Task: estimate the r2SCAN+U result for orthorhombic FeAlTiO₅ in Cmc2₁.
Answer: largest atomic moment 3.88 μB, magnetisation 0.00 T and lead of parallel spins over the best other order -95 meV per magnetic atom

Q: What does r²SCAN give for rutile vanadium dioxide?
A: The largest atomic moment is 0.89 μB, the magnetisation is 0.40 T, the size of the spin polarisation at Fermi level is 100 % and the lead of parallel spins over the best other order is 20 meV per magnetic atom.

Task: estimate the r²SCAN result for orthorhombic Hf₃CoRh₂Bi₃ in Pnma.
Answer: largest atomic moment 1.09 μB, magnetisation 0.00 T, size of the spin polarisation at Fermi level 0.00 % and lead of parallel spins over the best other order -11 meV per magnetic atom

Q: What does r2SCAN+U give for monoclinic copper molybdate in C2/c (remark: the magnetic order is undecided)?
A: The largest atomic moment is 0.74 μB, the magnetisation is 0.12 T and the lead of parallel spins over the best other order is 0.3 meV per magnetic atom.

Q: What does r²SCAN give for tetragonal Ca₄AgO₅ in I4/m (remark: the magnetic order is undecided)?
A: The largest atomic moment is 0.05 μB, the magnetisation is 0.02 T, the size of the spin polarisation at Fermi level is 60 % and the lead of parallel spins over the best other order is 2 meV per magnetic atom.

Task: estimate the r2SCAN+U result for triclinic PdCrF₆ in P1̄.
Answer: largest atomic moment 2.29 μB, magnetisation 0.00 T and lead of parallel spins over the best other order -31 meV per magnetic atom

Q: What does r²SCAN give for monoclinic Gd₂ReMnB₄ in P2₁/m?
A: The largest atomic moment is 7.06 μB, the magnetisation is 1.27 T, the size of the spin polarisation at Fermi level is 7 % and the lead of parallel spins over the best other order is -52 meV per magnetic atom.

Task: estimate the r2SCAN+U result for orthorhombic MnPdPt₂O₆ in Cccm.
Answer: largest atomic moment 3.31 μB, magnetisation 0.35 T, size of the spin polarisation at Fermi level 81 % and lead of parallel spins over the best other order 22 meV per magnetic atom

Task: estimate the r2SCAN+U result for tetragonal Na₂CuOsO₆ in I4/m.
Answer: largest atomic moment 0.67 μB, magnetisation 0.00 T and lead of parallel spins over the best other order -40.1 meV per magnetic atom

Q: What does r2SCAN+U give for Na2MnGeF6 in R3 (remark: the magnetic order is undecided)?
A: The largest atomic moment is 4.26 μB, the magnetisation is 0.43 T and the lead of parallel spins over the best other order is 0.0 meV per magnetic atom.

As measured, NiTeO3 (Pnma) has an ordered moment of 1.88 μB (for Ni, along b, 2.5 K, neutron powder diffraction).
Q: What does r2SCAN+U give for NiTeO3 in Pnma?
A: The largest atomic moment is 1.70 μB, the magnetisation is 0.00 T and the lead of parallel spins over the best other order is -24 meV per magnetic atom.

Task: estimate the r²SCAN result for cubic Zr₃Zn₂AlN in Fd3̄m (remark: the magnetic order is undecided).
Answer: largest atomic moment 0.05 μB, magnetisation 0.04 T, size of the spin polarisation at Fermi level 7 % and lead of parallel spins over the best other order 1 meV per magnetic atom

Q: What does HSE give for rhombohedral GdLuO₃ in R3̄?
A: The largest atomic moment is 6.86 μB, the magnetisation is 0.00 T and the lead of parallel spins over the best other order is -1 meV per magnetic atom.

Q: What does r²SCAN give for Ca2Ru2O7 in Ima2?
A: The largest atomic moment is 1.49 μB and the magnetisation is 0.00 T.

Q: What does r²SCAN give for hexagonal ScTi₃S₄ in P6̄m2 (remark: the magnetic order is undecided)?
A: The largest atomic moment is 0.37 μB, the magnetisation is 0.09 T, the size of the spin polarisation at Fermi level is 50 % and the lead of parallel spins over the best other order is 0.0 meV per magnetic atom.

Experiment gives BiFeO3 (R3c) a saturation magnetisation of 0.01488 T (film, 298 K, weak ferromagnetism, maximum field 2387 kA/m). Experiment gives BiFeO3 (R3c) an ordered moment of 3.9 μB (for Fe, give or take 0.2, including the spin that spreads onto neighbouring oxygen, at 5 K, by inelastic neutron scattering, on a single crystal).
Q: What does r2SCAN+U give for tetragonal bismuth ferrite in P4mm?
A: The largest atomic moment is 3.73 μB, the magnetisation is 0.00 T and the lead of parallel spins over the best other order is -139 meV per magnetic atom.

Q: What does HSE give for Lu4V3IrB16 in Pm (remark: the magnetic order is undecided)?
A: The largest atomic moment is 1.36 μB, the magnetisation is 0.00 T and the lead of parallel spins over the best other order is -53 meV per magnetic atom.

Q: What does r²SCAN give for monoclinic Cr₂AlGe₃ in C2?
A: The largest atomic moment is 2.49 μB, the magnetisation is 0.00 T and the size of the spin polarisation at Fermi level is 0.00 %.

Task: estimate the r²SCAN result for orthorhombic CaGdTiNbO₇ in Imma.
Answer: largest atomic moment 6.83 μB, magnetisation 0.00 T and lead of parallel spins over the best other order -1 meV per magnetic atom

Q: What does r2SCAN+rVV10 give for orthorhombic TiSBr in Pmmn?
A: The largest atomic moment is 0.51 μB, the magnetisation is 0.00 T, the size of the spin polarisation at Fermi level is 0.00 % and the lead of parallel spins over the best other order is -13 meV per magnetic atom.

Task: estimate the r²SCAN result for monoclinic GdAlNb₂O₆ in C2/m (remark: the magnetic order is undecided).
Answer: largest atomic moment 6.86 μB, magnetisation 0.65 T and lead of parallel spins over the best other order 0.0 meV per magnetic atom

Q: What does r2SCAN+rVV10 give for KNaRuOsO6 in R-3?
A: The largest atomic moment is 1.27 μB.

Experiment gives CrO2 (P42/mnm) a saturation magnetisation of 0.643 T.
Task: estimate the r2SCAN+U result for orthorhombic chromium dioxide in Pbcn.
Answer: largest atomic moment 1.95 μB, magnetisation 0.83 T, size of the spin polarisation at Fermi level 100 % and lead of parallel spins over the best other order 38 meV per magnetic atom

As measured, MnPd2 (orthorhombic, Pnma) has an ordered moment of 4 μB (powder, for Mn, sample with 32 at% Mn, neutron diffraction).
Task: estimate the r²SCAN result for orthorhombic MnPd₂ in Immm.
Answer: largest atomic moment 4.12 μB, magnetisation 0.00 T, size of the spin polarisation at Fermi level 0.00 % and lead of parallel spins over the best other order -122 meV per magnetic atom

Q: What does r²SCAN give for orthorhombic Bi₈Ni₈O₂₃ in Pmn2₁?
A: The largest atomic moment is 1.61 μB, the magnetisation is 0.00 T and the lead of parallel spins over the best other order is -37 meV per magnetic atom.

Task: estimate the r²SCAN result for orthorhombic TiRuAl₂Si₂ in F222 (remark: the magnetic order is undecided).
Answer: largest atomic moment 0.26 μB, magnetisation 0.08 T, size of the spin polarisation at Fermi level 30 % and lead of parallel spins over the best other order 2 meV per magnetic atom

Task: estimate the r²SCAN result for Fe4Pd3Au in I4/mmm.
Answer: largest atomic moment 3.25 μB, magnetisation 1.42 T, size of the spin polarisation at Fermi level 61 % and lead of parallel spins over the best other order 84 meV per magnetic atom

Task: estimate the r²SCAN result for Cs11In2O6 in P21/c.
Answer: largest atomic moment 0.02 μB, magnetisation 0.01 T and size of the spin polarisation at Fermi level 38 %

Q: What does r²SCAN give for PbGdFeTiO6 in P21?
A: The largest atomic moment is 6.88 μB, the magnetisation is 0.00 T and the lead of parallel spins over the best other order is -13 meV per magnetic atom.

Q: What does r2SCAN+U give for monoclinic Ti₃RuO₈ in P2/m?
A: The largest atomic moment is 1.06 μB, the magnetisation is 0.00 T and the lead of parallel spins over the best other order is -94 meV per magnetic atom.

Q: What does r²SCAN give for orthorhombic ScNiH₃ in Cmcm (remark: the magnetic order is undecided)?
A: The largest atomic moment is 0.51 μB, the magnetisation is 0.21 T, the size of the spin polarisation at Fermi level is 40 % and the lead of parallel spins over the best other order is 2 meV per magnetic atom.

Task: estimate the r²SCAN result for cubic KMoO₃ in Pm3̄m.
Answer: largest atomic moment 0.08 μB, magnetisation 0.03 T and size of the spin polarisation at Fermi level 4 %